First-principles data

Formula  Symmetry  Method  Remark  Result  experimental value
CaPdCl6  R3  r²SCAN+rVV10  -  calculated minimum direct band gap 1.78 eV  -
ideal β-cristobalite BeF2  -  r²SCAN  -  calculated minimum direct band gap 8.63 eV  -
BBrO3Pb2  P321  HSE  -  calculated minimum direct band gap 4.40 eV; mass density 6.18 g/cc; energy above the convex hull of competing phases -36 meV atom⁻¹  band gap 3.33 eV (UV absorption edge)
F6KV  R-3  r²SCAN+rVV10  -  calculated minimum direct band gap 3.63 eV  -
As2Si2Te  Imm2  HSE  -  calculated minimum direct band gap 0.70 eV  -
GeLi2O4Sr  Pmn21  HSE  -  calculated minimum direct band gap 5.92 eV; mass density 4.06 g/cc; energy above the convex hull of competing phases 18 meV atom⁻¹  -
KNaTe4Tl2  I422  HSE  -  calculated minimum direct band gap 0.78 eV  -
LiDyS2  P63mc  HSE  4f levels left out  calculated minimum direct band gap 3.59 eV  -
PdSSe  Pc  HSE  -  calculated minimum direct band gap 1.59 eV  PdSSe (alloy, Pbca): band gap 0.65 eV
F4ScTl  C2/c  HSE  -  calculated minimum direct band gap 5.49 eV  -
Lu2CdSnO6  Pm  r²SCANh  -  calculated minimum direct band gap 2.98 eV; mass density 8.92 g/cc  -
BiO2  C2/c  HSE  -  calculated minimum direct band gap 2.39 eV  optical gap 2.0 eV (at an unstated temperature)